formula	symmetry	system	observed	method	remark	highest zone-center phonon frequency [cm⁻¹]
CaAuZn2Sn	I4mm	-	-	HISS	without LO-TO splitting	174
zinc-blende GaSb	F-43m	+2.25% shear strain between [110] and [001]	GaSb (F-43m): highest zone-centre phonon 226 cm⁻¹ (by Raman scattering, on a bulk sample)	DFT (r2SCAN)	without LO-TO splitting	226
Cs2K2TiTe4	C222	-	-	MACE-MPA-0 (machine-learned potential)	without LO-TO splitting	272
ordered CaZr0.5Ti0.5N2	P4mm	-	-	DFT (r2SCAN)	without LO-TO splitting	834